HSE06@PBE gives rhombohedral BGaP2 in R3m (uniaxial strain ε = +0.5% along [0001]) a calculated VBM–CBM gap of 1.1 eV.
HSE06@PBE predicts that a sheet of NbOBrI has a calculated VBM–CBM gap of 1.8 eV.
GGA-PBEsol gives HfTaAl3C4 in P-6m2 (-1.6% uniaxial strain along [1-100]) a calculated VBM–CBM gap of 0.0 eV.
SCAN predicts that monoclinic AuBi2Cu5Sn4 in Cm has a calculated VBM–CBM gap of 0.0 eV.
GLLB-SC gives In2GaAlN4 in P3m1 (+1.6% biaxial strain in the (0001) plane, other dimensions held) a calculated VBM–CBM gap of 1.3 eV.
HSEsol predicts that ScPO4 in I-4 (+1.6% biaxial strain in the (001) plane) has a calculated VBM–CBM gap of 6.7 eV. Experiment gives unstrained ScPO4 (I41/amd) an optical gap of 7.5 eV (powder, exciton peak in VUV luminescence excitation spectrum).
PBEsol0 predicts that BaSrHf2O6 in I-42m has a calculated VBM–CBM gap of 6.0 eV.
GGA-PBE predicts that orthorhombic Mo2N3V in Pmn21 has a calculated VBM–CBM gap of 0.0 eV.
GGA-PBEsol gives cubic Li2Sr in Fd-3m (fixed Li2Ca cell) a calculated VBM–CBM gap of 0.0 eV.
optB88-vdW gives layered hexagonal scandium nitride a calculated VBM–CBM gap of 0.5 eV. As measured, ScN (Fm-3m) has a band gap of 0.9 eV.
HSE03 gives tetragonal KLaO6TiZr in I-4 (under biaxial strain of +3% in the (001) plane, other dimensions fixed) a calculated VBM–CBM gap of 3.6 eV.
GGA-PBEsol gives orthorhombic Si2TiV in Pmmm a calculated VBM–CBM gap of 0.0 eV.
HSE06@PBE predicts that rhombohedral AgCl2Li in R-3m (uniaxial strain ε = +0.5% along [0001]) has a calculated VBM–CBM gap of 4.1 eV.
GGA-PBE predicts that a 2D sheet of SeTeV (uniaxial strain εxx = +1%, x ∥ shortest lattice vector) has a calculated VBM–CBM gap of 0.2 eV.
PBE+D4 gives CsGaS2-mC16 in C2/c a calculated VBM–CBM gap of 3.1 eV.
GFN1-xTB (tight binding) gives hexagonal tungsten disulfide in P63/mmc ((0001)-plane biaxial strain: -0.8%) a calculated VBM–CBM gap of 1.8 eV. Measurements on unstrained WS2 (P63/mmc) find a band gap of 1.4 eV (indirect, bulk).
r2SCAN+rVV10 predicts that cubic CuNiPdSn in F-43m has a calculated VBM–CBM gap of 0.0 eV.
HSE predicts that Al2PSb in P-4m2 (+1.2% uniaxial strain along [100]) has a calculated VBM–CBM gap of 1.2 eV.
HSEsol predicts that trigonal ordered Sc0.5In0.5N in P-3m1 has a calculated VBM–CBM gap of 1.7 eV.
GW (G0W0@PBE) predicts that Bi2O2Se in I4/mmm has a calculated VBM–CBM gap of 1.1 eV.
HSE06@PBE gives monoclinic MgO3Zn2 in Cm (uniaxial strain ε = +2% along [010]) a calculated VBM–CBM gap of 3.1 eV. Experiment gives MgO3Zn2 (alloy, P63mc) a band gap of 3.99 eV (film, optical transmission).
r²SCAN gives tetragonal PbTe3Tl4 in I4/mcm a calculated VBM–CBM gap of 0.5 eV. In experiments on it, the band gap is 0.19 eV (tetragonal, single crystal, ellipsometry / UV-vis diffuse reflectance).
HSE06@PBE gives In6WO12 in R-3 (-1.5% biaxial strain in the (0001) plane) a calculated VBM–CBM gap of 3.8 eV.
r2SCAN+rVV10 gives cubic tetramanganese nitride in Pm-3m a calculated VBM–CBM gap of 0.0 eV.
HSE gives Sn2GeSiO8 in Cmm2 (-4.5% uniaxial strain along [001]) a calculated VBM–CBM gap of 3.7 eV.
LDA predicts that tetragonal HfO8SiZr2 in P-4m2 has a calculated VBM–CBM gap of 1.6 eV.
HSE06@PBE predicts that rock-salt lithium chloride (uniaxial strain ε = -1.6% along [001]) has a calculated VBM–CBM gap of 7.9 eV. Experiment gives unstrained LiCl (rock-salt, Fm-3m) a band gap of 9.5 eV (approximate).
r²SCAN predicts that hexagonal Cl3FeRb in P63/mmc ((0001)-plane biaxial strain: +1%) (remark: doubtful: the gap is so narrow that the bands may be crossed or inverted) has a calculated VBM–CBM gap of 0.1 eV.
HSE06@PBE gives rock-salt calcium telluride in Fm-3m a calculated VBM–CBM gap of 2.3 eV. As measured, CaTe (Fm-3m) has an optical gap of 4.1 eV.
rev-vdW-DF2 gives Sb2Se3 in C2/m a calculated VBM–CBM gap of 0.2 eV. In the lab, Sb2Se3 (orthorhombic, Pnma) shows a band gap of 1.2 eV (0 K, approximate).
GGA-PBEsol predicts that a 2D sheet of PTe2TiZr (+2.4% in-plane uniaxial strain perpendicular to the shortest lattice vector) has a calculated VBM–CBM gap of 0.0 eV.
PBE0@PBE gives monoclinic ordered Sn0.25Ge0.75O2 in C2/m (fixed SnSi3O8 cell) a calculated VBM–CBM gap of 6.3 eV.